Calculated properties

In5PAs4 in I-4m2
functional: optB86b-vdW
atomic volume: 28.4 Å³/atom

Zr2CdP2 in P4mm, at 10 GPa
functional: DFT (PBEsol)
atomic volume: 21.4 Å³/atom

alpha-cristobalite SiO2 in P41212
functional: r2SCAN+SOC
atomic volume: 14.3 Å³/atom
measured: volume 14.27 Å³/atom (296 K, diffraction)

ilmenite-type LiNbO3
functional: DFT (PBE)
atomic volume: 11.4 Å³/atom
measured: volume 11.26 Å³/atom (diffraction)

HfTiN2 in Pmmn
functional: MACE-MPA-0 (machine-learned potential)
atomic volume: 10.6 Å³/atom

Ni2H in R-3m, FM ordering
functional: DFT-LDA
atomic volume: 7.4 Å³/atom

Ta2O5 in Cmmm
functional: DFT (r2SCAN)
atomic volume: 13.9 Å³/atom
measured: Ta2O5 (Pmmm): volume 12.73 Å³/atom (diffraction)

SrPbSn2O6 in Amm2, under uniaxial strain of +1.5% in the [010] direction
functional: DFT (PBE)
atomic volume: 14.1 Å³/atom

ZrTiSi2 in Pmmm, at a pressure of 4 GPa
functional: optB88-vdW
atomic volume: 16.1 Å³/atom

NiAs-type CrTe in P63/mmc, no spin
functional: DFT (r2SCAN)
atomic volume: 18.5 Å³/atom
measured: CrTe (P63/mmc): volume 21.31 Å³/atom (diffraction)

rock-salt ScN in Fm-3m
functional: MACE-MPA-0 (machine-learned potential)
atomic volume: 11.5 Å³/atom
measured: volume 10.94 Å³/atom (diffraction)

Pb6SSe2Te3 in P3m1
functional: PET-OMat-S (machine-learned potential)
remark: doubtful: it relaxed to a cell whose proportions differ from the given one's by over 8%
atomic volume: 42.2 Å³/atom

Ge3SiO8 in R-3, +2.4% biaxial strain in the (0001) plane
functional: MACE-MPA-0 (machine-learned potential)
atomic volume: 8.9 Å³/atom

LuTaO4 in P-4m2, at a pressure of 2.5 GPa
functional: MACE-MPA-0 (machine-learned potential)
atomic volume: 11.0 Å³/atom
measured: LuTaO4 (P2/c) at ambient pressure: volume 11.92 Å³/atom (diffraction)

ZrSnO4 in C2, +1.5% biaxial strain in the (001) plane
functional: DFT (PBEsol)
atomic volume: 25.8 Å³/atom

ferroelectric LiTaO3 in R3c
functional: MACE-MPA-0 (machine-learned potential)
atomic volume: 10.9 Å³/atom
measured: volume 10.57 Å³/atom (293 K, diffraction)